DFT results

Formula  Symmetry  Theory  Remark  Result  experiment
FeSi-type OsSi  P213  r2SCAN+rVV10  -  cell volume per atom 13 Å³/atom  volume = 13.22 Å³/atom (diffraction)
AlCl6Mn  C2  r2SCAN+rVV10  -  frequency of the lowest Γ-point optical mode -54 cm^-1; highest Γ-point phonon frequency without LO–TO splitting 405 cm^-1  -
LaNiO6RuSr  Pc  HSE06  -  computed VBM–CBM gap 2.6 eV  -
Fe4GaMn(011)  P-1  r2SCAN  -  specific surface energy 2.2 J m-2  -
Ca4O19Ta6  I23  HSE06  -  computed Eg^dir 4.35 eV; calculated density 6.46 g cm⁻³; energy relative to competing phases 103 meV atom⁻¹  -
ErHgIn2  P4/mmm  r2SCAN+rVV10  -  elastic shear modulus 39 GPa; modulus of elasticity in tension 99 GPa  -
rhombohedral boron monosulfide  -  HSE06  -  computed VBM–CBM gap 2.9 eV  optical gap = 3.1 eV (rhombohedral (r-BS), powder, absorption onset at 400 nm, p-type, UV-vis absorption)
Bi16MnO56Ti15  P-1  r2SCAN  the magnetic order is undecided  net spin moment 0.0 μB per atom  -
half-Heusler titanium nickel stannide  F-43m  r2SCAN+rVV10  -  cell volume per atom 17 Å³/atom  volume = 17.44 Å³/atom (diffraction)
BaCuLaTe3  Pnma  HSE06  -  computed VBM–CBM gap 1.4 eV  -
Mg5Sr(0001)  P6/mmm  r2SCAN  -  specific surface energy 0.7 J m-2  -
CaFeLaMoO6  Pc  r2SCANh  -  net spin moment 0.3 μB per atom  -